We ran r²SCAN on alpha-boric oxide in P3121 (+3% uniaxial strain parallel to [0001]) (remark: doubtful) and found that its hole eff. mass (directional harmonic avg.) is 3.626 mₑ. When YSb in Pm-3m (on the lattice of LaSb) is calculated with GGA-PBEsol (remark: doubtful), the mean magnitude of the group velocity on the Fermi surface is 3.371 10⁵ m/s. When MgCoO2 in P4/mmm is calculated with TM (remark: not the ground state; doubtful: it includes the strain energy of another functional's geometry), the enthalpy of formation is -1.81 eV/atom. When intermetallic Ag2SnBi in P3m1 is calculated with optB88-vdW (remark: doubtful: it includes the strain energy of another functional's geometry), the enthalpy of formation is 0.13 eV/atom. When NiPt3Si8 in Pm-3m (-1.2% biaxial strain in the (110) plane) is calculated with GGA-PBEsol, the reflectance at 589 nm is 44.43 % and the Im(ñ) at 193 nm is 2.279. We ran r²SCAN on Ag3CrF7 in Cm and found that its N(E) within ~0.4 eV of EF is 0.429 states/eV per atom, its spin polarization near the Fermi level is 75.00 % and its maximum local spin moment is 2.428 Bohr magnetons. We ran r²SCAN+D3(BJ) on C9H3Br2NO2S in C2/c and found that its enthalpy of formation is -0.10 eV/atom. We ran rVV10 on C8H8O2Se2 in P-1 and found that its volume per atom is 10.8 Å3/atom. We ran PET-OMat-S (machine-learned potential) on ZrV6Mn2 in C2/m and found that its VRH shear modulus G is 48.26 GPa, its Young's modulus E in the Hill approximation is 132.6 GPa, its Voigt-Reuss-Hill Poisson ratio ν_VRH is 0.373, its polycrystalline longitudinal elastic wave velocity vl is 5.917 km/s, its isotropic aggregate VS is 2.660 km/s and its Debye characteristic temperature from elastic data is 373.2 K. When the yttrium nickel boride YNi2B2 in Fddd is calculated with HSE, the volume per atom is 12.2 Å3/atom. When ordered GaTe0.25Se0.75 in Cm (+1.6% uniaxial strain parallel to [010]) is calculated with r²SCAN+D3(BJ), the unit cell dimension a is 13.22 angstrom, the lattice parameter b is 7.790 angstrom, the unit-cell edge length c is 9.199 angstrom, the mass density is 5.068 g cm⁻³, the average nearest-neighbor distance ⟨dNN⟩ is 2.468 angstrom and the shortest bond length from Te to its first coordination sphere is 2.624 angstrom. We ran HSE on intermetallic CeCuCd in P-62m and found that its calculated band gap is 0.00 eV. When ordered Ga0.625Al0.375P0.625As0.375 in Pm is calculated with HSE, the calculated minimum vertical band gap is 1.204 eV. When vanadium digermanide in P6222 (-1% equibiaxial strain in (0001)) is calculated with r²SCAN (remark: doubtful: the average over energy may be far from the value at the Fermi level itself, and can even change the other way), the N(E) within ~0.2 eV of EF is 0.590 states/eV per atom. We ran GGA-PBEsol on NaCl-type barium monoxide and found that its volume per atom is 20.9 Å3/atom. When TaNb2SiC4 in P3m1 (P3m1 site ordering, fraction of unlike pairs = 10%) is calculated with r²SCAN, the N(E) within ~0.4 eV of EF is 0.399 states/eV per atom and the total energy with respect to the P3m1 configuration with 40% unlike-atom pairs is 1.721 meV atom⁻¹. We ran HSEsol on 3R β-CuCNS in R3m and found that its calculated minimum vertical band gap is 3.665 eV and its median of the optical transition energies is 6.603 eV. Measurements on CuCNS (rhombohedral beta-CuCNS, R3m) find a smallest direct gap of 3.84 eV (film, UV-vis absorption). When Pb4GeS4Se in R3m is calculated with HSE, the enthalpy of formation is -0.46 eV/atom. We ran r²SCAN on SbSc3S4Te2 in Cm and found that its volume per atom is 33.2 Å3/atom. We ran HSE on RbB3S5 in P1 and found that its mass density is 2.277 g cm⁻³, its average nearest-neighbor distance ⟨dNN⟩ is 1.992 angstrom, its unit cell dimension a is 5.477 angstrom, its lattice parameter b is 6.064 angstrom, its unit-cell edge length c is 6.724 angstrom and its average of the 16 shortest interatomic distances from the Rb site is 3.799 angstrom. When intermetallic Nb2Ti4Ta3 in P-3m1 is calculated with r²SCAN, the calculated band gap is 0.00 eV. When intermetallic HfMnCoSn in F-43m is calculated with r²SCAN, the Voigt-Reuss-Hill Poisson ratio ν_VRH is 0.245, the polycrystalline longitudinal elastic wave velocity vl is 5.421 km/s, the isotropic aggregate VS is 3.148 km/s and the Debye characteristic temperature from elastic data is 423.0 K. We ran r²SCAN on the cobalt palladium sulfide CoPdS2 in P-6m2 and found that its mass density is 6.192 g cm⁻³, its average nearest-neighbor distance ⟨dNN⟩ is 2.256 angstrom, its unit cell dimension a is 3.138 angstrom, its unit-cell edge length c is 7.217 angstrom and its average of the 6 shortest interatomic distances from the Co site is 2.250 angstrom. When C4H12Br2CuN20 in P4nc is calculated with rVV10, the magnetic moment is 0.03 μB/atom. When KHg2Cl5 in Immm is calculated with GGA-PBEsol (remark: without LO-TO splitting), the highest Γ-point phonon frequency is 252 cm⁻¹. When bismuth trisulfide in P21/c is calculated with r²SCAN+D3(BJ), the calculated minimum vertical band gap is 0.864 eV. Measurements on Bi2S3 (Pnma) find a smallest direct gap of 1.7 eV (electrodeposited film). We ran mBEEF on the vanadium carbide V3C in Cmcm (remark: doubtful: it includes the strain energy of another functional's geometry) and found that its enthalpy of formation is -0.39 eV/atom. We ran r²SCAN on In2Al5P3As4 in R3m (at 4 GPa) and found that its hole eff. mass (directional harmonic avg.) is 0.297 mₑ. When intermetallic Mg2La3Sn in Cmmm (+2.4% uniaxial strain parallel to [010]) is calculated with GGA-PBEsol, the calculated band gap is 0.00 eV. When Hf2MoSe2Te4 in P3m1 is calculated with rev-vdW-DF2, the volume per atom is 27.0 Å3/atom. When the tin copper oxide Sn3CuO4 in Amm2 is calculated with DFT-LDA, the calculated band gap is 0.00 eV. We ran rVV10 on C6H6S6 in P21/c and found that its enthalpy of formation is 0.02 eV/atom.